As measured, Dy2O3 (Ia-3) has a formation enthalpy of -1862.7 kJ/mol (cubic, 298 K). According to r2SCAN+D3, Dy2O3 (space group Ia-3) has an enthalpy of formation of -3.94 eV/atom.
Measurements on KCN (Fm-3m) find a formation enthalpy of -113 kJ/mol (298 K). At the vdW-DF3-opt2 level, KCN (potassium cyanide) (space group Pmmn) shows an enthalpy of formation of -0.34 eV/atom.
Measurements on NaF (Fm-3m) find a formation enthalpy of -136.3 kcal/mol (NaCl structure, 298 K). According to revTPSS, B1 sodium fluoride has an enthalpy of formation of -2.68 eV/atom.
Experiment gives Mg2Pb (Fm-3m) a formation enthalpy of -12.6 kcal/mol. At the HSE06+D3 level, antifluorite magnesium plumbide shows an enthalpy of formation of -0.13 eV/atom.
At the vdW-DF-cx level, orthorhombic alpha-copper(I) thiocyanate shows an enthalpy of formation of 0.18 eV/atom.
According to r2SCAN+D3, ErVO4 (erbium orthovanadate) (space group I4_1/amd) has an enthalpy of formation of -3.33 eV/atom.
Measurements on RhAl (Pm-3m) find a formation enthalpy of -1.102 eV/atom (powder, direct synthesis calorimetry). According to optB88-vdW, CsCl-type rhodium aluminide has an enthalpy of formation of -1.08 eV/atom.
Experimentally, Mn3Si (Fm-3m) has a formation enthalpy of -137 kJ/mol, or -0.356 eV/atom (298 K). At the MACE-MPA-0 (a learned potential that was trained on PBE), at its own relaxed structure and not DFT's level, D03 trimanganese silicide shows an enthalpy of formation of -0.27 eV/atom.
According to revPBE, spinel LiTi2O4 (space group Fd-3m) has an enthalpy of formation of -2.71 eV/atom.
At the r2SCANh level, Ba4Ru3O10 (space group Cmce) shows an enthalpy of formation of -2.17 eV/atom.
At the DFT (PBE) level, Na6Si3OS8 (space group P2_1/c) shows an enthalpy of formation of -1.20 eV/atom.
According to HSE06+D3, trirutile cobalt tantalate (remark: D3 may have made this false) has an enthalpy of formation of -2.63 eV/atom.
According to DFT (PBEsol), Tl4PbTe3 (space group I4/mcm) has an enthalpy of formation of -0.29 eV/atom.
At the DFT (r2SCAN) level, Pb7O4(BO3)Br3 (space group C2/c) shows an enthalpy of formation of -1.45 eV/atom.
Measurements on La2O3 (P-3m1) find a formation enthalpy of -1793.7 kJ/mol (A-type, 298 K). According to LAK, hexagonal lanthanum oxide has an enthalpy of formation of -3.69 eV/atom.
According to DFT (PBE), orthorhombic yttrium orthoferrite (space group Pnma) has an enthalpy of formation of -2.42 eV/atom.